{"compound": "CdCl₂", "space_group": "P3̄m1", "method": "r²SCAN+D3(BJ)", "static ε_r": 6.4}
{"compound": "hcp Pd", "space_group": "P63/mmc", "system": "-1% biaxial strain in the (10-10) plane", "method": "EAM (force field)", "lowest zone-center optical phonon frequency (negative if imaginary) [cm-1]": 84.89}
{"compound": "NiPt₇Ge₄Si₄", "space_group": "Pm", "system": "+1% biaxial strain in the (001) plane", "method": "DFT-PBE", "unit-cell parameter a [Å]": 5.740, "lattice constant b [Å]": 3.677, "lattice constant c [Å]": 12.07, "D_calc [g/cm3]": 11.91, "mean nearest-neighbour distance [Å]": 2.444, "minimum distance from Ge to its nearest neighbors [Å]": 2.500}
{"compound": "In3AlGa2N6", "space_group": "P31m", "system": "+1.5% uniaxial strain along [0001]", "method": "DFT-PBEsol", "electron band mass [m_0]": 0.08}
{"compound": "InAgAu₃", "space_group": "P3m1", "system": "+1% biaxial strain in the (0001) plane", "method": "PBE+D3", "density of states within about 0.2 eV of the Fermi energy [states/eV per atom]": 0.327, "E_strain [meV per atom]": 1.524, "mean biaxial stress (tension positive) [GPa]": 1.248}
{"compound": "ordered Na₀.₅Li₀.₅TaO₂", "space_group": "P3̄m1", "method": "PET-MAD-S 1.6 (machine-learned potential)", "bulk elastic modulus [GPa]": 146}
{"compound": "GaScO₃", "space_group": "P6₃/mmc", "method": "PET-OMat-S+D3(BJ) (machine-learned potential)", "volume per atom [Å^3/atom]": 11.2}
{"compound": "Ga2Al3BP6", "space_group": "P3m1", "method": "PET-OMAD-S (machine-learned potential)", "bulk elastic modulus [GPa]": 87}
{"compound": "BiLiO₃", "space_group": "R3̄c", "system": "on the lattice of LiNbO3", "method": "DFT (LDA)", "computed smallest valence-to-conduction band gap at the same k-point [eV]": 1.408, "observed": "unstrained BiLiO3 (Pccn): optical gap 1.8 eV (diffuse reflectance)"}
{"compound": "W2SSe3", "space_group": "P-6m2", "method": "PBE+D3(BJ)", "lowest zone-center optical phonon frequency (negative if imaginary) [cm-1]": 18.13}
{"compound": "Al₂Cu₃Ag₃", "space_group": "R3̄m", "method": "MACE-MPA-0 (machine-learned potential)", "formation enthalpy [eV/atom]": -0.05}
{"compound": "Sn₂LaKO₆", "space_group": "Amm2", "system": "+2% biaxial strain in the (010) plane, other dimensions held", "method": "DFT-PBE", "electron band mass [m_0]": 0.17}
{"compound": "beta-NaS", "system": "-3% biaxial strain in the (11-20) plane", "method": "SCAN", "electron band mass [m_0]": 0.67}
{"compound": "LuFe6Ga6", "space_group": "Immm", "method": "DFT-PBE", "unit-cell parameter a [Å]": 5.012, "lattice constant b [Å]": 8.463, "lattice constant c [Å]": 8.630}
{"compound": "L12 PtNi₃", "method": "DFT-PBE", "density of states within about 0.2 eV of the Fermi energy [states/eV per atom]": 1.634, "mean Fermi speed [10⁵ m/s]": 2.509, "spin polarization near E_F [%]": -67.34, "G_VRH [GPa]": 90.93, "modulus of elasticity (Hill average) [GPa]": 237.6, "elastic stiffness coefficient c11 [GPa]": 282.7}
{"compound": "Hf₂As₂S", "space_group": "P3̄m1", "method": "PET-OMat-S+D3(BJ) (machine-learned potential)", "lowest zone-center optical phonon frequency (negative if imaginary) [cm-1]": 40.79}
{"compound": "ordered CdSn₀.₅Ge₀.₅O₃", "space_group": "R3", "system": "+2.4% biaxial strain in the (0001) plane, other dimensions held", "method": "DFT-PBE", "mean nearest-neighbour distance [Å]": 2.051, "minimum distance from Sn to its nearest neighbors [Å]": 2.114, "maximum first-shell bond length around tin [Å]": 2.152}
{"compound": "ordered Ga₀.₅In₀.₅N", "space_group": "R3̄m", "system": "-3.6% biaxial strain in the (0001) plane", "method": "HSE06@PBE", "computed VBM–CBM gap [eV]": 1.87, "observed": "Ga0.5In0.5N (alloy, wurtzite, P63mc): band gap 1.75 eV (film, 295 K, optical absorption)"}
{"compound": "Hf₅PbBa₄O₁₅", "space_group": "P4/mmm", "method": "DFT-PBE", "hole effective mass m_h* harmonically averaged over directions [m_0]": 1.596}
{"compound": "K₃SbCl₆", "space_group": "Fm3̄m", "method": "DFT-r2SCAN", "volume per atom [Å^3/atom]": 34.2}
{"compound": "Ni₂CoFe₂", "space_group": "I4mm", "method": "AM05", "remark": "doubtful: it includes the strain energy of another functional's geometry", "formation enthalpy [eV/atom]": 0.02}
{"compound": "ordered Ta₀.₅Nb₁.₅VN₃", "space_group": "P3m1", "system": "+0.75% biaxial strain in the (0001) plane", "method": "SCAN", "density of states within about 0.4 eV of the Fermi energy [states/eV per atom]": 0.153}
{"compound": "AlCu₂N₂I", "space_group": "I4̄m2", "method": "DFT-r2SCAN", "density of states within about 0.2 eV of the Fermi energy [states/eV per atom]": 0.233}
{"compound": "SnZnO₃", "space_group": "Pnma", "method": "rigid-ion Morse (force field)", "volume per atom [Å^3/atom]": 11.0}